Simulation summary

Compound & Symmetry & System & Method & Result & experiment \\
\hline
CoMnTi$_{2}$ & Fm$\bar{3}$m & double counting: fixed, bands: pbesol, kelvin: 600 & PBEsol+DMFT at 600 K with a fixed double counting, paramagnetic & DMFT spectral gap in the paramagnetic state 0.0 eV; mass enhancement m*/m from DFT+DMFT 1.34; DMFT Sommerfeld coefficient C$_{el}$/T per formula unit 6.4 mJ/(mol K²); DMFT local moment m$_{loc}$ on long timescales 0.18 μ_B; largest DMFT instantaneous local moment m$_{inst}$ along the spin quantisation axis 1.81 μ_B & - \\
BaF$_{7}$LaMn & P2$_{1}$ & - & r2SCAN+U & E$_{form}$ -3.92 eV per atom & - \\
TiW2Co & Fm-3m & (210) surface & DFT-PBEsol & WF 4.27 eV & - \\
CTi$_{3}$ & R$\bar{3}$ & - & DFT (r2SCAN) & atomic volume 14.5 Å³ per atom & - \\
lithium iodide & Fm$\bar{3}$m & - & DFT (r2SCAN) & relative energy of the sphalerite-type modification -22 meV per atom & - \\
BaIn$_{2}$Mg$_{2}$N$_{4}$ & P6$_{3}$/mmc & - & DFT (r2SCAN) & atomic volume 15.5 Å³ per atom & - \\
strontium zirconate & P6$_{3}$/mmc & - & DFT (r2SCAN) & G 29 GPa; modulus of elasticity 81 GPa & SrZrO3 (perovskite, Pnma): Young's modulus 170 GPa \\
CrIrSi$_{2}$ & P2$_{1}$/c & - & DFT (r2SCAN) & density 9.59 g cm⁻³; E$_{compound}$ − E$_{competing}$ phases 96 meV per atom; cohesive energy E$_{c}$ 5.43 eV per atom; electronic density of states at the Fermi level N(E$_{F}$) 0.33 per eV per atom & - \\
SrY3HfN5 & C2/m & - & DFT (r2SCAN) & atomic volume 14.5 Å³ per atom & - \\
Se$_{5}$W & P1 & - & r2SCAN+rVV10 & density 6.63 g cm⁻³; E$_{compound}$ − E$_{competing}$ phases 25 meV per atom; cohesive energy E$_{c}$ 3.93 eV per atom & - \\
NiFe2O4 & C2/m & (110) surface & r2SCAN+U & surface energy σ 1.56 J/m2 & - \\
Cd$_{3}$CuO$_{4}$ & C2/m & - & r2SCAN+U & G 49 GPa; modulus of elasticity 131 GPa & - \\
CaScVO4 & Pnma & - & DFT (r2SCAN) & G 96 GPa; modulus of elasticity 242 GPa & - \\
VTlH & P4/nmm & - & DFT (r2SCAN) & maximum atomic magnetic moment μ$_{max}$ 1.44 μ_B; spontaneous magnetization 0.00 T; unsigned degree of spin polarisation at E$_{F}$ 0.00 % & - \\
yttrium borate & R$\bar{3}$c & - & r2SCAN+U & atomic volume 11.9 Å³ per atom & YBO3 (Cmcm): volume 10.89 Å³/atom (diffraction) \\
Cr$_{2}$O$_{6}$Re & P4$_{2}$/mnm & - & DFT (r2SCAN) & calculated band gap 0.49 eV & - \\
Ca2MnAl3 & P4332 & (310) surface & DFT (r2SCAN) & WF 3.30 eV & - \\
MnSn$_{2}$Ti$_{6}$ & P$\bar{6}$2m & - & DFT (r2SCAN) & density 6.06 g cm⁻³; E$_{compound}$ − E$_{competing}$ phases 51 meV per atom; cohesive energy E$_{c}$ 4.47 eV per atom; electronic density of states at the Fermi level N(E$_{F}$) 0.64 per eV per atom & - \\
Ag$_{5}$HgTi & P4mm & NM calculation & DFT (r2SCAN) & calculated band gap 0.00 eV & - \\
Ni3CoO4 & R-3m & - & hybrid DFT (HSE06) & maximum atomic magnetic moment μ$_{max}$ 2.59 μ_B; spontaneous magnetization 0.00 T; energetic preference for ferromagnetism over the lowest-lying alternative ordering -94 meV per magnetic atom & - \\
BaHf$_{2}$N$_{4}$Sr & R$\bar{3}$m & - & DFT (r2SCAN) & E$_{form}$ -1.49 eV per atom & - \\
Ge$_{2}$La$_{2}$N$_{5}$V & P$\bar{4}$ & - & DFT (r2SCAN) & E$_{form}$ -1.01 eV per atom & - \\
AlIrO$_{3}$ & P2$_{1}$/c & - & DFT (r2SCAN) & density 9.03 g cm⁻³; E$_{compound}$ − E$_{competing}$ phases 99 meV per atom; cohesive energy E$_{c}$ 5.83 eV per atom; electronic density of states at the Fermi level N(E$_{F}$) 0.33 per eV per atom & - \\
TiTa2O7 & P21/c & - & r2SCAN+rVV10 & calculated minimum vertical gap between the valence and conduction bands 2.53 eV & - \\